Computed values

compound & space group & case & method & remark & result & measured \\
\hline
LiEuSb & Pnma & - & PBE+U & - & net magnetic moment μ 2.33 μB/atom & - \\
simple cubic elemental tin & - & - & r²SCAN & doubtful & average v$_{F}$ 13.56 10⁵ m/s & - \\
IrO$_{2}$ (iridium(IV) oxide) & P4$_{2}$/mnm & - & GGA-PBE & - & atomic volume 10.8 Å³ per atom & volume 10.68 Å³/atom (diffraction) \\
Na3As-type trisodium phosphide & - & - & PET-OMat-S (machine-learned potential) & - & lowest q = 0 optical phonon frequency ν$_{opt}$ (minus sign if imaginary) 84.09 cm^-1 & - \\
ordered Hf$_{0.25}$Ti$_{0.75}$Si & Pmmm & 7.5 GPa & LDA & - & near-Fermi-level density of states (DOS, window half-width ≈ 0.2 eV) 0.472 states/eV per atom & - \\
ordered Sc$_{0.75}$In$_{0.25}$N & C2/m & biaxially strained by -0.5% in the (001) plane & revPBE & - & electron effective mass 0.47 m_0 & - \\
Hf$_{3}$Si$_{4}$N$_{7}$ & Immm & - & PET-MAD-S 1.6 (machine-learned potential) & - & E$_{form}$ -0.61 eV per atom & - \\
ordered PbZr$_{0.5}$Ti$_{0.5}$O$_{3}$ & Pmm2 & biaxially strained by +1.5% in the (010) plane & GGA-PBEsol & - & longest center-to-vertex distance in the Zr coordination polyhedron 2.360 Å; ε$_{⊥}$ (normal to the (010) plane) -1.014 % & - \\
BaSrIn$_{2}$O$_{5}$ & Cc & +1% strain applied along the [100] axis & GGA-PBE & - & a-axis lattice constant 17.54 Å; unit cell dimension b 6.152 Å; c 5.968 Å; density 5.856 g/cm3; average distance from each atom to its closest neighbor 2.213 Å; distance from indium to the closest atom in its first coordination shell 2.047 Å & - \\
Li$_{2}$MnTa$_{3}$O$_{8}$ & R3m & +3% strain applied along the [0001] axis & PW91 & - & near-Fermi-level density of states (DOS, window half-width ≈ 0.4 eV) 0.281 states/eV per atom; spin polarization near the Fermi level 7.09 %; largest atomic spin magnetic moment 4.027 μB & - \\
Ca$_{2}$YCP & P4/mmm & - & PET-OMAD-S (machine-learned potential) & - & Voigt–Reuss–Hill shear modulus 56.46 GPa; isotropic Young's modulus in the Voigt–Reuss–Hill (VRH) scheme 130.1 GPa; ν (Hill average) 0.152; isotropic aggregate V$_{P}$ 6.505 km/s; transverse acoustic velocity v$_{T}$ in polycrystalline form 4.167 km/s; Θ$_{D}$ (elastic) 488.9 K & - \\
Ti$_{2}$AlN & P6$_{3}$/mmc & - & PBEsol+SOC & - & electronic density of states at the Fermi level N(E$_{F}$) 0.501 states/eV per atom & - \\
ZnS (zinc monosulfide) & P6$_{3}$/mmc & - & HSE06@PBE & - & calculated electronic band gap 1.35 eV & ZnS (sphalerite, F-43m): band gap 3.6 eV (at Γ) \\
Sr$_{2}$Pd$_{5}$Cd$_{5}$ & P$\bar{6}$m2 & - & PET-OMat-S (machine-learned potential) & - & E$_{form}$ -0.43 eV per atom & - \\
NiAgIn & P6$_{3}$/mmc & - & RPBE & - & atomic volume 17.9 Å³ per atom & - \\
TiWCN & P3m1 & - & GGA-PBEsol & - & atomic volume 10.0 Å³ per atom & - \\
La$_{2}$NiSnO$_{6}$ & P4/mmm & - & PET-OMat-S (machine-learned potential) & - & lowest q = 0 optical phonon frequency ν$_{opt}$ (minus sign if imaginary) -96.64 cm^-1 & - \\
NbTi$_{3}$O$_{8}$ & C2/m & - & rev-vdW-DF2 & - & calculated electronic band gap 0.00 eV & - \\
KCo$_{2}$SnF$_{9}$ & C2/c & - & r²SCAN & - & net magnetic moment μ 0.00 μB/atom & - \\
HfSiC$_{2}$ & P3m1 & P3m1 atomic arrangement with 12% mixed pairs & GGA-PBEsol & doubtful: it includes the strain energy of another functional's geometry & relative energy vs. the P3m1 ordering with 25% heteroatomic pairs -31.27 meV/atom & - \\
BeCdSeS & Pmm2 & - & GGA-PBEsol & - & directionally averaged hole effective mass (harmonic mean) 0.339 m_0 & - \\
ordered Cd$_{0.75}$Mg$_{0.25}$S$_{0.5}$Se$_{0.5}$ & Cmm2 & - & GGA-PBEsol & - & directionally averaged hole effective mass (harmonic mean) 0.334 m_0; Voigt–Reuss–Hill shear modulus 16.15 GPa; isotropic Young's modulus in the Voigt–Reuss–Hill (VRH) scheme 44.18 GPa; ν (Hill average) 0.367; isotropic aggregate V$_{P}$ 4.060 km/s & - \\
TlInN$_{2}$ & P3m1 & - & GGA-PBEsol & without LO-TO splitting & top zone-centre optical mode 550 cm^-1 & - \\
In3AlGa2Se6 & - & sheet, +4.8% biaxial strain in its plane & HSE06@PBE & - & calculated electronic band gap 1.64 eV & - \\
AgIn$_{2}$Sn$_{2}$ & Fmm2 & 4 GPa & GGA-PBEsol & - & near-Fermi-level density of states (DOS, window half-width ≈ 0.2 eV) 0.438 states/eV per atom & - \\
BaGeZr$_{2}$O$_{6}$ & Pmm2 & - & SevenNet-0 (machine-learned potential) & without LO-TO splitting & top zone-centre optical mode 654 cm^-1 & - \\
Cu5FBr4 & I4/mmm & - & r2SCAN+D3(BJ) & - & calculated electronic band gap 0.00 eV & - \\
LuInGa2O6 & R3 & - & PBEsol+D3 & - & electron effective mass 0.25 m_0 & - \\
ordered MoS$_{0.5}$Se$_{1.5}$ & - & 2D form, +2% uniaxial strain along the shortest lattice vector & RPBE & doubtful & conduction band minimum below the vacuum level 3.90 eV & - \\
ordered Sc$_{0.5}$In$_{0.5}$N & P$\bar{4}$m2 & - & GGA-PBE & - & second-order elastic constant C$_{33}$ 158.0 GPa; second-order elastic constant C$_{44}$ 61.42 GPa; ν (Hill average) 0.345; isotropic aggregate V$_{P}$ 6.098 km/s; transverse acoustic velocity v$_{T}$ in polycrystalline form 2.963 km/s; Θ$_{D}$ (elastic) 399.7 K & - \\
Hg$_{2}$BiCl & R3m & - & GGA-PBE & - & E$_{form}$ -0.14 eV per atom & - \\
Pd3Au2CuSn2 & Pmm2 & - & GGA-PBEsol & - & density 12.95 g/cm3; average distance from each atom to its closest neighbor 2.792 Å; a-axis lattice constant 4.578 Å; unit cell dimension b 5.839 Å; c 4.864 Å; ⟨d$_{NN}$⟩ (Au site, 12-fold coordination) 2.846 Å & - \\